Compound  Space group  Method  Remark  Calculated VBM–CBM gap [eV]  lab value
Ni8YCa3  R3m, rhombohedral  r²SCAN  -  0.00  -
Hf2K5F13  C2/m, monoclinic  HSE06  -  8.77  -
Sn3Pt2Sc3  P-62m, hexagonal  r²SCAN  -  0.00  -
NbOIBr2  C2  HSE06  -  1.96  -
AlGa12Y2  P4/nbm, tetragonal  r²SCAN  -  0.00  -
Sn2Zr5C3  R-3m, rhombohedral  HSE06  -  0.00  -
C20H28NiS6  P-1, triclinic  HSE06  -  0.83  -
AgYCaGe  F-43m, cubic  HSE06  -  0.00  -
C24H24O18Yb2  P-1, triclinic  HSE06  -  3.79  -
VSc3Na4Se8  R-3m, rhombohedral  HSE06  -  1.51  -
HoTl3Sb2S6  C2/m, monoclinic  r2SCAN+rVV10  4f levels left out  1.03  -
GaAc  Cmcm, orthorhombic  r²SCAN  -  0.00  -
CeFeP2O8  P-3, trigonal  HSE06  -  2.78  -
C20S2F14  C2/m, monoclinic  HSE06  -  2.68  -
Ca5SrBa6  C2/m, monoclinic  r²SCAN  -  0.00  -
RbAsF4  P2_1, monoclinic  HSE06  -  6.20  -
In2Cd3Br8  C2/m, monoclinic  HSE06  -  3.04  -
Pt3PdNi4  P4mm, tetragonal  HSE06  -  0.00  -
InPbTlBr6  P-31c, trigonal  r2SCAN+rVV10  -  2.58  -
C5H7ClN2NiO4  Pna2_1, orthorhombic  HSE06  -  3.40  -
LaNaK2F6  P2_1/c, monoclinic  r²SCAN  -  7.34  -
GaBa2O3F  P4/nmm, tetragonal  HSE06  -  3.82  -
ZnLi2GeSe4  Pc, monoclinic  HSE06  -  2.87  band gap 2.5 eV (powder, diffuse reflectance)
GeSi2Se6  C2/c, monoclinic  HSE06  -  2.08  -
Rb6GeCl8  R-3, rhombohedral  HSE06  -  5.03  -
Gd3CBr5  P-1  HSE06  -  1.01  -
VNaKSe3  C2/c, monoclinic  HSE06  -  1.12  -
C2H6N6O2  Cc, monoclinic  HSE06  -  4.09  -
CaFrI3  P6_3/mmc, hexagonal  r2SCAN+rVV10  -  3.70  -
Y2HfZrN4  P2/m  HSE06  -  0.00  -
VGa2Cl8  C2/c, monoclinic  HSE06  -  3.80  -
W2Cs3Cl9  P6_3/mmc, hexagonal  HSE06  -  3.18  -